First-principles data

B3 ZnO
functional: PET-OMAD-S (machine-learned potential)
G_H: 38.53 GPa
aggregate Young's modulus Y (VRH): 106.1 GPa
stiffness matrix element C11: 169.4 GPa
stiffness matrix element C12: 129.8 GPa
stiffness matrix element C44: 59.96 GPa
highest zone-center phonon frequency of the computed cell: 525.0 1/cm
experimental value: ZnO (hexagonal, P63mc): Young's modulus 122 GPa (293 K, polycrystal average from single-crystal data); ZnO (zincite, P63mc): shear modulus 46.3 GPa (298 K, isotropic average, constant electric field)

beta-SiC, under 2 GPa
functional: r²SCAN
theoretical VBM–CBM gap: 1.72 eV
experimental value: SiC (β (cubic, 3C), F-43m) at ambient pressure: band gap 2.3 eV

ε-TiH2 (I4/mmm)
functional: PET-OMat-S (machine-learned potential)
volume per atom: 7.2 Å³/atom
experimental value: volume 7.25 Å³/atom (diffraction)

ordered Ta0.5Nb0.5 (P4/nmm)
functional: r²SCAN
direction-averaged resistivity scaling figure of merit (ρ_0λ): 4.543 10⁻¹⁶ Ω m²
in-plane ρλ product: 4.589 10⁻¹⁶ Ω m²
c-axis resistivity scaling figure of merit (ρ_0λ): 4.455 10⁻¹⁶ Ω m²
Poisson's ratio (Voigt–Reuss–Hill average): 0.389
longitudinal wave velocity of the polycrystalline aggregate: 4.449 km s⁻¹
transverse sound velocity v_t of the polycrystalline aggregate: 1.899 km s⁻¹

fluorite-type PtGa2 (Fm-3m), +2.25% shear strain between [110] and [001]
functional: PET-OMat-S (machine-learned potential)
energy difference ΔE with respect to the unstrained lattice: 0.643 meV/atom
σ_shear: 0.519 GPa

Zr2Si (I4/mcm)
functional: LDA
average DOS within approximately ±0.2 eV of the Fermi level: 0.511 states/eV per atom

AlB2-type YB2 (P6/mmm), +1% uniaxial strain parallel to [11-20]
functional: LDA
average DOS within approximately ±0.2 eV of the Fermi level: 0.333 states/eV per atom
average Fermi velocity: 5.895 10⁵ m/s
energy difference ΔE with respect to the unstrained lattice: 1.326 meV/atom
uniaxial stress (tension positive): 3.621 GPa

ordered Sc0.5In0.5N (P3m1)
functional: PET-OMat-S (machine-learned potential)
bulk modulus: 128 GPa

TaMo2N3 (P-62m)
functional: PBEsol
stiffness matrix element C33: 797.6 GPa
stiffness matrix element C44: 137.9 GPa
direction-averaged Drude plasma frequency: 5.481 eV
ab-plane unscreened plasma frequency: 5.381 eV
ω_p ∥ c: 5.676 eV
direction-averaged resistivity scaling figure of merit (ρ_0λ): 8.157 10⁻¹⁶ Ω m²

wurtzite AlN (P63mc)
functional: r²SCAN
m_e*: 0.31 m0

PdAsSe (P2_13)
functional: PBEsol
average DOS within approximately ±0.4 eV of the Fermi level: 0.434 states/eV per atom
G_H: 41.39 GPa
aggregate Young's modulus Y (VRH): 110.8 GPa
stiffness matrix element C11: 189.2 GPa
stiffness matrix element C12: 77.81 GPa
stiffness matrix element C44: 33.88 GPa

SrMgSi (P-6m2)
functional: PBE+D3(BJ)
formation enthalpy: -0.27 eV/atom